Computed values

1. double perovskite Ca3WO6, +2.4% biaxial (100) strain at constant perpendicular cell length: PBEsol calculated band-gap energy 3.1 eV [measured: unstrained Ca3WO6 (P21/c): band gap 3.6 eV (powder, diffuse reflectance)]
2. SrS2 (space group I4/mcm): HSE12 calculated band-gap energy 2.7 eV [measured: SrS2 (C2/c): band gap 2.47 eV (nanostructure, diffuse reflectance)]
3. Li2TlPO4 (space group I-42m), -1.5% uniaxial strain along [100], other dimensions held: DSH calculated band-gap energy 5.7 eV
4. H2InBr5 (space group P1): r2SCAN+D3(BJ) calculated band-gap energy 3.3 eV
5. Ca2OTe (space group I-42d), same cell size and shape as Cd2OTe: PBEsol calculated band-gap energy 1.8 eV
6. Mg6AlGa (space group P4/mmm): HSE12 calculated band-gap energy 0.0 eV
7. Zr3Al (space group Pmmn): PBEsol calculated band-gap energy 0.0 eV [measured: Zr3Al (Pm-3m): band gap 0 eV (a metal, no gap)]
8. RuW3CN3 (space group P-6m2): PBEsol calculated band-gap energy 0.0 eV
9. InAl3AsSb3 (space group Cm): LDA calculated band-gap energy 0.3 eV
10. ScAl2CNO (space group R-3m): HISS calculated band-gap energy 1.5 eV
11. WNbMo3 (space group R3m): LAK calculated band-gap energy 0.0 eV
12. NbW2Au3 (space group P4/mmm): PBEsol+DMFT calculated band-gap energy 0.0 eV